DFT results

According to r2SCAN+rVV10, TiSeS [P6_3mc] (nonmagnetic calculation) has a calculated band gap of 0.20 eV.
At the DFT-r2SCAN level, InAl4N5 [I-4m2] shows a calculated band gap of 2.67 eV. In the lab, Al0.8In0.2N (alloy, P63mc) shows a band gap of 4.24 eV (film, along c, 300 K, spectroscopic ellipsometry).
At the DFT-r2SCAN level, Mo3Re5 [R32] shows a calculated band gap of 0.00 eV.
At the DFT-HSE06 level, CuCdAlTe3 [Cm] shows a calculated band gap of 1.52 eV.
According to HSE06+D3, wurtzite-stannite Ag2HgSnS4 has a calculated band gap of 1.12 eV. Measurements on Ag2HgSnS4 (Pmn21) find a band gap of 1.32 eV (wurtzite-stannite).
At the DFT-HSE06 level, Ba6WO6F6 [R-3] shows a calculated band gap of 4.76 eV.
At the DFT-r2SCAN level, Pa2NiB10 [Pbam] shows a calculated band gap of 0.00 eV.
According to DFT-r2SCAN, ThHTe [P4/nmm] has a calculated band gap of 0.00 eV.
At the DFT-HSE06 level, SrBeAl(BO3)2F [R3] shows a calculated band gap of 5.89 eV.
According to DFT-HSE06, Mg5Hf2N6 [C222] has a calculated band gap of 3.54 eV.
At the DFT-HSE06 level, LiW3O8 [P-1] shows a calculated band gap of 0.70 eV.
According to DD-r2SCANH with spin-orbit coupling, gallium arsenide (GaAs) has a calculated band gap of 1.36 eV. In the lab, it shows a band gap of 1.42 eV (sphalerite, 298 K).
According to DFT-HSE06, In7Sb3Te6 [C2] has a calculated band gap of 1.00 eV.
According to DFT-HSE06, La3Ga5HfO14 [P321] has a calculated band gap of 5.58 eV.
At the DFT-HSE06 level, Ag2ZnSiO4 [P2_1] shows a calculated band gap of 2.37 eV.
At the DFT-HSE06 level, HfPdGe [F-43m] shows a calculated band gap of 0.79 eV.
According to DFT-HSE06, TiSn7O16 [Immm] has a calculated band gap of 3.39 eV.
According to DFT-r2SCAN, Ba2C6(CN2) [P-3m1] has a calculated band gap of 0.00 eV.
According to r2SCAN+rVV10, CuSn2Bi3 [Imm2] has a calculated band gap of 0.00 eV.
According to r2SCAN+rVV10, Lu2PSe [I4_1/amd] has a calculated band gap of 0.00 eV.
At the DFT-HSE06 level, LiYTi2O6 [Pmc2_1] shows a calculated band gap of 4.93 eV.
According to DFT-HSE06, Ga2Sn2O7 [I4/m] has a calculated band gap of 3.48 eV.
According to DFT-HSE06, Sc6WO12 [R-3] has a calculated band gap of 4.79 eV.
According to DFT-r2SCAN, Mg2Rh3Al5 [R-3m] has a calculated band gap of 0.00 eV.
At the DFT-HSE06 level, Mn6Al6Si5 [I4/mmm] shows a calculated band gap of 0.00 eV.
At the DFT-HSE06 level, HoNbO3 [Ima2] (remark: 4f levels left out) shows a calculated band gap of 2.19 eV.
At the DFT-r2SCAN level, Tl2TeO6 [P321] shows a calculated band gap of 0.19 eV.
According to DFT-HSE06, AgMg2AlTe4 [I-4] has a calculated band gap of 2.51 eV.
According to DFT-HSE06, RuZnSn [Fdd2] has a calculated band gap of 0.28 eV.
At the DFT-HSE06 level, Ag3AuSb4Te4 [Pc] shows a calculated band gap of 0.53 eV.
At the r2SCAN0 level, CsYO2 [P6_3/mmc] shows a calculated band gap of 5.28 eV.
At the DFT-r2SCAN level, TaB12 [Fm-3m] shows a calculated band gap of 0.00 eV.